Calculated properties

DFT (r2SCAN) gives LaZrNbN3 (P2_1/m) an a-axis lattice constant of 5.786 Å, a unit cell dimension b of 3.331 Å, a c lattice constant of 8.584 Å, a volumetric mass density of 7.529 g/cm³, an average nearest-neighbor distance ⟨d_NN⟩ of 2.254 Å and a cell angle beta (conventional cell) of 103.3 degrees.
DFT (PBEsol) predicts that UGeTe (I4/mmm) has an a-axis lattice constant of 4.072 Å and a c lattice constant of 16.86 Å. Experimentally, it has a = 4.106, c = 17.601 Å (diffraction).
DFT (r2SCAN) gives Pt substituting for Mo (site 1 of 2) in MoN (P31c) (1 in 24) an a-axis lattice constant of 5.753 Å, a c lattice constant of 5.654 Å and a ΔV/V (per-atom volumes) of 0.869 %.
DFT (r2SCAN) predicts that a S_O center in rutile-type iridium(IV) oxide (1/16 substitution) has an a-axis lattice constant of 4.551 Å, a c lattice constant of 3.191 Å, a mean dopant-site bond length (CN = 3) of 2.116 Å and a ΔV/V (per-atom volumes) of 3.770 %.
DFT (r2SCAN) predicts that NbAuAl (P6_3/mmc) has an a-axis lattice constant of 4.434 Å, a c lattice constant of 5.877 Å, a volumetric mass density of 10.52 g/cm³, an average nearest-neighbor distance ⟨d_NN⟩ of 2.686 Å and a closest atom–atom distance of 2.560 Å.
DFT (r2SCAN) predicts that Sr2VN3 (C2/c) has an a-axis lattice constant of 5.704 Å, a unit cell dimension b of 10.98 Å, a c lattice constant of 12.29 Å and a cell angle beta (conventional cell) of 90.85 degrees. Experimentally, Sr2VN3 (C2/c) has a = 5.71, b = 10.952, c = 12.288 Å (powder X-ray diffraction, on the paper's own axes).
DFT (r2SCAN) predicts that Se substituting for B in NiB (Cmcm) (1 in 12) has an a-axis lattice constant of 3.039 Å, a unit cell dimension b of 7.411 Å, a c lattice constant of 3.031 Å, a mean dopant-site bond length (CN = 2) of 2.098 Å and a ΔV/V (per-atom volumes) of 8.049 %.
hybrid DFT (HSE06) gives Si substituting for Sn in SrSnO3 (Imma) (25% Si) an a-axis lattice constant of 5.583 Å, a unit cell dimension b of 7.880 Å, a c lattice constant of 5.612 Å, a mean dopant-site bond length (CN = 6) of 1.850 Å and a ΔV/V (per-atom volumes) of -6.474 %.
DFT (r2SCAN) gives V3Ir4Al8 (Pm-3m) an a-axis lattice constant of 6.011 Å.
DFT (r2SCAN) gives In2Ga4PAs5 (P3m1) an a-axis lattice constant of 4.073 Å and a c lattice constant of 20.20 Å.
DFT (r2SCAN) gives Cd2HgS3 (P1) an a-axis lattice constant of 5.898 Å, a unit cell dimension b of 7.215 Å and a c lattice constant of 8.332 Å.
DFT (r2SCAN) predicts that Y2ZnAl (Fm-3m) has an a-axis lattice constant of 7.181 Å.
DFT (r2SCAN) predicts that Ga substituting for Co in Fe2CoSn3 (Cmmm) (1 in 6) has an a-axis lattice constant of 5.318 Å, a unit cell dimension b of 9.195 Å, a c lattice constant of 4.533 Å, a mean dopant-site bond length (CN = 10) of 2.740 Å and a ΔV/V (per-atom volumes) of 1.212 %.
DFT (PBEsol) predicts that Mn3Sn (P6_3/mmc) has an a-axis lattice constant of 5.367 Å and a c lattice constant of 4.247 Å.
hybrid DFT (HSE06) gives a Fe_B center (6-fold site) in alpha-rhombohedral elemental boron (1/48 substitution) an a-axis lattice constant of 4.828 Å, a c lattice constant of 12.72 Å, a mean dopant-site bond length (CN = 6) of 2.040 Å and a ΔV/V (per-atom volumes) of 0.665 %.
DFT (r2SCAN) gives a Zn_Pd center in Pd4NiAlP (P4/mmm) (1/16 substitution) an a-axis lattice constant of 3.888 Å, a c lattice constant of 6.509 Å, a mean dopant-site bond length (CN = 11) of 2.643 Å and a ΔV/V (per-atom volumes) of 0.136 %.
DFT (r2SCAN) gives a Zn_Cu center in Heusler HfCu2Al (Fm-3m) (1/16 substitution) an a-axis lattice constant of 6.172 Å, a mean dopant-site bond length (CN = 8) of 2.706 Å and a ΔV/V (per-atom volumes) of 0.563 %.
DFT (r2SCAN) gives an I_Te center (site 2 of 2) in Cu2CdSnSTe3 (Cm) (1/12 substitution) an a-axis lattice constant of 8.592 Å, a unit cell dimension b of 8.603 Å, a c lattice constant of 7.432 Å, a mean dopant-site bond length (CN = 4) of 2.889 Å and a ΔV/V (per-atom volumes) of 1.139 %.
DFT (r2SCAN) gives an In_Mn center in MgMnHfSe4 (Imma) (1/4 substitution) an a-axis lattice constant of 7.876 Å, a unit cell dimension b of 7.780 Å, a c lattice constant of 11.33 Å, a mean dopant-site bond length (CN = 6) of 2.770 Å and a ΔV/V (per-atom volumes) of 0.844 %.
hybrid DFT (HSE06) predicts that a Nb_Ga center (site 2 of 2) in beta-gallium sesquiselenide (Cc) (1/12 substitution) has an a-axis lattice constant of 6.773 Å, a unit cell dimension b of 11.93 Å, a c lattice constant of 6.736 Å, a mean dopant-site bond length (CN = 4) of 2.530 Å and a ΔV/V (per-atom volumes) of 1.669 %.
DFT (r2SCAN) gives a C_As center (site 2 of 3) in InGa6As7 (R3) (1/14 substitution) an a-axis lattice constant of 10.54 Å, a c lattice constant of 9.847 Å, a mean dopant-site bond length (CN = 4) of 2.068 Å and a ΔV/V (per-atom volumes) of -4.192 %.
DFT (r2SCAN) predicts that ScHf2Si2 (P4/mbm) has an a-axis lattice constant of 7.021 Å and a c lattice constant of 3.697 Å.
DFT (r2SCAN) gives Zr3NbC4 (Cmmm) an a-axis lattice constant of 6.579 Å, a unit cell dimension b of 9.285 Å and a c lattice constant of 3.287 Å.
DFT (r2SCAN) predicts that B5P2AsSb2 (R3m) has an a-axis lattice constant of 3.454 Å and a c lattice constant of 42.43 Å.